How well do first-principles methods describe Na3InSb2 (P21/c)?

### Volume
| source | value | notes |
|---|---|---|
| r²SCAN+rVV10 | 28.07 Å³/atom | calculated |
| expt. | 28.38 Å³/atom | diffraction |